Calculations on In2Ga2S3Se (Cm) with rVV10 yield a calculated smallest direct gap of 0.480 eV.
Calculations on Sr₆ZrO₈ (Fm3̄m, #225) (at 6 GPa) with r2SCAN+rVV10 yield a calculated smallest direct gap of 4.359 eV.
With HISS, we obtain for BP (P-6m2) (-3% uniaxial strain along [1-100], other dimensions held) a calculated smallest direct gap of 1.383 eV. When BP (F-43m) is measured, the smallest direct gap is 4.25 eV (film, photo- and electroreflectance).
Calculations on AuAlSSe (I2₁2₁2₁, #24) with r2SCAN+D3(BJ)-ATM+SOC yield a calculated smallest direct gap of 1.528 eV.
With r2SCAN, we obtain for BeCdGe₂As₄ (I4̄, #82) (+1% uniaxial strain along [001]) a calculated smallest direct gap of 0.668 eV.
Calculations on BaSbO3 (R-3) (-2.25% biaxial strain in the (11-20) plane, other dimensions held) with MS2 yield a calculated smallest direct gap of 2.006 eV. Experiment gives unstrained BaSbO3 (breathing-distorted cubic perovskite, Fm-3m) a smallest direct gap of 2.54 eV (powder, 300 K, diffuse reflectance spectroscopy).
Calculations on Hg3STe2 (P63mc) with PBE0-1/3 yield a calculated smallest direct gap of 0.603 eV.
With DD-r2SCANH, we obtain for Zn₆Se₂TeS₃ (P1, #1) a calculated smallest direct gap of 2.864 eV.